1. tetragonal MnVFeSi (I4̄m2, no. 119), superlattice with 3/3 periodicity: SevenNet-0 (machine-learned potential) ΔHf -0.38 eV/atom
2. orthorhombic NaFeF₃ (Cmcm, no. 63): PBEsol ΔHf -2.18 eV/atom
3. orthorhombic BaSrZn₄Bi₄ (Pmmn, no. 59), superlattice with 2/2 periodicity: PET-OMat-S (machine-learned potential) ΔHf -0.33 eV/atom
4. TiNiPt2AlGa (Pmm2), 1 + 1 superlattice: HSE06 (remark: doubtful: it includes the strain energy of another functional's geometry) ΔHf -0.76 eV/atom
5. monoclinic Hf₂CuPd (P2₁/m, no. 11), superlattice with 4/4 periodicity: r2SCAN ΔHf -0.41 eV/atom
6. tetragonal MoWV₈ (P4/m, no. 83), superlattice with 1/1 periodicity: MACE-MPA-0 (machine-learned potential) ΔHf -0.05 eV/atom
7. tetragonal Ti₂Cr (I4/mmm, no. 139): r2SCAN ΔHf 0.16 eV/atom
8. WIr4 (I4/m): vdW-DF-C09 (remark: doubtful: it includes the strain energy of another functional's geometry) ΔHf -0.19 eV/atom
9. tetragonal MnVRh₂ (P4/mmm, no. 123), superlattice with 2/2 periodicity: HSE06 (remark: not the ground state; doubtful: it includes the strain energy of another functional's geometry) ΔHf -0.31 eV/atom
10. orthorhombic HfNb₂ (Cmcm, no. 63): r2SCAN+SOC (remark: doubtful: it includes the strain energy of another functional's geometry) ΔHf 0.06 eV/atom
11. tetragonal Pt₂Al (I4/mmm, no. 139): PBEsol ΔHf -0.81 eV/atom [experiment: Pt2Al (Pmma): formation enthalpy -264 kJ/mol (quoted from the de Boer 1988 and Pretorius 1991 compilations)]
12. BaAuSi (P-6m2): r2SCAN ΔHf -0.67 eV/atom
13. tetragonal Cs₂Cd₂PBi (P4mm, no. 99): PET-OMat-S (machine-learned potential) ΔHf -0.30 eV/atom
14. V3Ru (Cmcm): OFR2 (remark: doubtful: it includes the strain energy of another functional's geometry) ΔHf -0.31 eV/atom
15. tetragonal U₂AsPS₂ (P4/nmm, no. 129), superlattice with 1/1 periodicity: LDA (remark: doubtful: it includes the strain energy of another functional's geometry) ΔHf -1.18 eV/atom
16. monoclinic SrNiPtGe (P2/m, no. 10), superlattice with 1/1 periodicity: AM05 (remark: doubtful: it includes the strain energy of another functional's geometry) ΔHf -0.51 eV/atom
17. PNCl2 (Cmc21): MS1 (remark: doubtful: it includes the strain energy of another functional's geometry) ΔHf -0.64 eV/atom [experiment: P4N4Cl8 (phase not stated): formation enthalpy -259.2 kcal/mol (relative to white phosphorus)]
18. orthorhombic Nb₂IrPtSi₂ (Pmc2₁, no. 26), superlattice with 1/1 periodicity: TM (remark: doubtful: it includes the strain energy of another functional's geometry) ΔHf -0.93 eV/atom
19. monoclinic Sc₂SeSF₂ (P2₁/m, no. 11), superlattice with 2/2 periodicity: PET-MAD-S 1.6 (machine-learned potential) ΔHf -2.95 eV/atom
20. Pd3Ag2Sb (Cmmm): PBEsol (remark: doubtful: it relaxed to a cell whose proportions differ from the given one's by over 8%) ΔHf -0.23 eV/atom
21. orthorhombic W₄BC (Pca2₁, no. 29), superlattice with 2/2 periodicity: MS2 (remark: doubtful: it includes the strain energy of another functional's geometry) ΔHf 0.01 eV/atom
22. tetragonal Zr₈Rh₂FeNi (P422, no. 89), superlattice with 1/1 periodicity: r2SCAN ΔHf -0.36 eV/atom
23. orthorhombic HfZrTiAlN (Amm2, no. 38), superlattice with 1/1 periodicity: r2SCAN ΔHf -1.06 eV/atom
24. rhombohedral CaPbTl₂Se₂Br₂ (R3m, no. 160), superlattice with 1/1 periodicity: RPA@r2SCAN ΔHf -1.21 eV/atom